Calculated properties

Formula & Symmetry & Case & Method & Remark & Result & measured \\
\hline
C1 La1 Zn1 & C2/m, #12 & Ni-on-Zn substitution (Ni$_\text{Zn}$), on 1 of 8 sublattice sites & r2SCAN & - & DOS near E$_F$ (about ±0.4 eV) 0.671 states/eV per atom & - \\
Mg3 Mn1 O4 & I4/mmm, #139 & (100) slab, 6.4 Å thin film & r2SCAN & not the ground state & net spin moment 0.62 μ_B/atom & - \\
Ba1 In2 Y1 & P4/mmm, #123 & (110) slab, 5.5 Å thin film & LDA & - & DOS near E$_F$ (about ±0.2 eV) 0.970 states/eV per atom & - \\
hexagonal perovskite Ba$_5$Nb$_4$O$_{15}$ & - & Cd-on-Nb substitution (Cd$_\text{Nb}$) (3-fold site), on 1 of 4 sublattice sites & HSE06 & - & substitution energy E$_{sub}$ 11.96 eV & - \\
Re2 Se1 Te3 & P-1, No. 2 & neutral Re on the Se site, 36-atom supercell & rVV10 & doubtful: the moment doesn't fit the electron count, so bands are partly filled on this k-mesh & net spin magnetisation per cell 1.166 μ_B; highest spin magnetic moment among all atomic sites 0.812 μ_B & - \\
Mg2 S1 Se4 Te1 Zn4 & Cm, #8 & - & vdW-DF2 & - & orientationally averaged effective hole mass (harmonic average) 0.358 m₀ & - \\
Al1 Cr1 Fe2 & P4/mmm, #123 & W-on-Cr substitution (W$_\text{Cr}$), on 1 of 8 sublattice sites & PBEsol & - & substitution energy E$_{sub}$ -0.11 eV & - \\
Au1 Co1 La6 Rh2 & R3, #146 & - & vdW-DF-C09 & - & DOS near E$_F$ (about ±0.4 eV) 0.861 states/eV per atom & - \\
Ba5Sb4 & P21/c & - & HSE06 & - & calculated widest gap in the density of states around E$_F$ 0.681 eV; calculated gap between the highest occupied and lowest unoccupied levels 0.681 eV & - \\
O1 Sc3 & R$\bar{3}$c, #167 & (10$\bar{1}$0) slab, 8.1 Å thin film & r2SCAN & - & surface energy γ 1.30 J m-2 & - \\
Al2 Au2 Ba1 Mg1 & P$\bar{3}$m1, #164 & La-on-Ba substitution (La$_\text{Ba}$), on 1 of 9 sublattice sites & HSE06 & - & DOS near E$_F$ (about ±0.4 eV) 0.370 states/eV per atom & - \\
Hg1 Se1 Te1 Zn1 & P1, #1 & - & r2SCAN & - & calculated widest gap in the density of states around E$_F$ 0.360 eV; calculated gap between the highest occupied and lowest unoccupied levels 0.360 eV & - \\
F1 O1 V1 & P4$_1$2$_1$2, #92 & (001) slab, 7.6 Å thin film & HSE06 & - & average nearest-neighbour interatomic distance 1.889 angstrom; geometric slab thickness excluding atomic radii 6.171 angstrom; closest atom–atom distance 1.777 angstrom & - \\
Al5 Ga1 & P$\bar{3}$m1, #164 & (10$\bar{1}$0) slab, 9.9 Å thin film & HLE17 & - & work function φ 4.83 eV & - \\
Ba5Ta4O15 & P-3m1 & Sc substituting for Ta (3-fold site), 1 in 4 & DD-r2SCANH & - & calculated widest gap in the density of states around E$_F$ 1.772 eV; calculated gap between the highest occupied and lowest unoccupied levels 1.490 eV; net spin magnetisation per cell 2 μ_B; highest spin magnetic moment among all atomic sites 0.658 μ_B & undoped Ba5Ta4O15 (P-3m1): band gap = 3.98 eV (powder, UV-vis diffuse reflectance) \\
Fe1 Li1 Mg1 O3 & C2, #5 & Mn-on-Fe substitution (Mn$_\text{Fe}$), on 1 of 8 sublattice sites & r2SCAN & - & unit-cell parameter a 5.054 angstrom; unit cell dimension b 8.913 angstrom; c-axis lattice parameter 2.951 angstrom; average bond length at the dopant site (6 nearest neighbors) 2.017 angstrom; relative change in volume per atom -0.006 % & - \\